Simulation summary

PBEsol predicts that rhombohedral NaBiS$_{2}$ [R-3m, rhombohedral] has a V/N of 23.5 Å^3/atom.

When Li3Sb (Fm-3m) is measured, the volume is 17.64 Å³/atom (diffraction). PBEsol predicts that beta-Li$_{3}$Sb has a V/N of 17.2 Å^3/atom.

PW91 gives trigonal InAuAgSb [P3m1, trigonal] a calculated band gap of 0.00 eV.

GW (G0W0 from LDA) gives marcasite FeS$_{2}$ (remark: doubtful: the step to a band edge, which was taken from another method's bands, may not hold here) a calculated band gap of 0.58 eV.

AM05 gives half-Heusler ScNiSb [F-43m, cubic] an electron effective mass m* of 0.85 mₑ.

PBEsol gives cubic ZnAl$_{2}$S$_{4}$ [Fd-3m, cubic] a harmonic mean of the directional hole effective masses of 0.599 mₑ.

HSE06@PBE predicts that GaBP2 [P3m1] (+3.6% biaxial strain in the (0001) plane, other dimensions held) has a calculated minimum direct energy gap of 1.472 eV.

Experimentally, unstrained LaH2 (fcc, Fm-3m) has a density of 5.14 g/cm³. PBEsol predicts that cubic LaH$_{2}$ (-1% biaxial strain in the (001) plane) has a density of 5.390 g/cm3, an average distance from each atom to its closest neighbor of 2.416 angstrom, a shortest La–X distance (X in the first shell) of 2.416 angstrom, a maximum first-shell La–neighbour separation r$_{max}$ of 2.416 angstrom and a perpendicular strain ε$_{⊥}$ along the (001) normal of 1.156 %.